Task: estimate the r2SCAN result for Zn₂Si₂PSb₂As in C2, monoclinic (biaxially strained by +4.5% in the (001) plane).
Answer: volume 25.0 Å³/atom

Task: estimate the r2SCAN result for AgNa₂AsS₄ in Pmn2₁, orthorhombic.
Answer: volume 24.8 Å³/atom

Q: What does r2SCAN give for Pb₅Bi₂OSe in P4/mmm, tetragonal?
A: The volume is 30.1 Å³/atom.

Task: estimate the PBEsol result for Ta3Pd in Cmmm (at 12 GPa).
Answer: volume 15.9 Å³/atom

Task: estimate the r2SCAN+rVV10 result for dicobalt phosphide (Co₂P) in I4/mmm, tetragonal.
Answer: volume 11.0 Å³/atom
Experimentally, Co2P (Pnma) has a volume of 10.92 Å³/atom (diffraction).

Task: estimate the HISS result for La₄Sn₃ intermetallic in R3̄, rhombohedral.
Answer: volume 34.1 Å³/atom

Task: estimate the r2SCAN result for CsCd₄Bi₃ intermetallic in P4/mmm, tetragonal.
Answer: volume 34.3 Å³/atom

Q: What does EAM (force field) give for ZrPtNi₃Pd intermetallic in Cm, monoclinic (ordered Cm structure with 42% unlike-atom pairs)?
A: The volume is 13.9 Å³/atom.

Task: estimate the PBE result for calcium iron nickel arsenide (CaFe₆Ni₃As₅) in P6₃/mmc, hexagonal.
Answer: volume 14.9 Å³/atom

Q: What does HSE06+D3 give for N in P21 (at 4 GPa)?
A: The volume is 14.9 Å³/atom.

Task: estimate the MACE-MPA-0 (machine-learned potential) result for Ga₂B₆N₅P₃ in P3m1, trigonal.
Answer: volume 9.5 Å³/atom

Task: estimate the PBEsol result for Ag₂HgSnSTe₃ in Cm, monoclinic (biaxially strained by -1.6% in the (010) plane).
Answer: volume 29.8 Å³/atom

Q: What does PBEsol give for V15Mn in Cmmm?
A: The volume is 12.7 Å³/atom.

Q: What does SevenNet-0 (machine-learned potential) give for CsAu2PO4 in I-42m?
A: The volume is 16.7 Å³/atom.

Task: estimate the PBEsol result for lead zinc molybdenum oxide (Pb₂ZnMoO₆) in I4/m, tetragonal.
Answer: volume 12.5 Å³/atom

Task: estimate the HSE06+D3 result for Hf₄O₄TeS₃ in Pmm2, orthorhombic.
Answer: volume 14.0 Å³/atom

Task: estimate the r2SCAN result for Ga₅NPAs₃ in Cm, monoclinic.
Answer: volume 19.6 Å³/atom

Q: What does r2SCAN give for strontium hafnium platinum oxide (Sr₂HfPtO₆) in Fm3̄m, cubic (at p = 10 GPa)?
A: The volume is 12.4 Å³/atom.

Task: estimate the PBEsol result for Ru₅CoNi₂ intermetallic in I4/mmm, tetragonal (at p = 8 GPa).
Answer: volume 12.0 Å³/atom

Q: What does PET-MAD-S 1.6 (machine-learned potential) give for beryllium copper hafnium telluride (BeCu₂HfTe₄) in I4̄, tetragonal?
A: The volume is 27.1 Å³/atom.

Task: estimate the HSE06 result for Li₂BeSn intermetallic in F4̄3m, cubic.
Answer: volume 14.6 Å³/atom

Q: What does PBEsol give for MnAg5 in Amm2 (remark: not the ground state)?
A: The volume is 16.4 Å³/atom.

Task: estimate the PBEsol result for V₃NbFe₂ intermetallic in P4/mmm, tetragonal.
Answer: volume 12.8 Å³/atom

Q: What does r2SCAN+SOC give for AuBe5-type UNi₅ (biaxially strained by +4.5% in the (111) plane)?
A: The volume is 13.1 Å³/atom.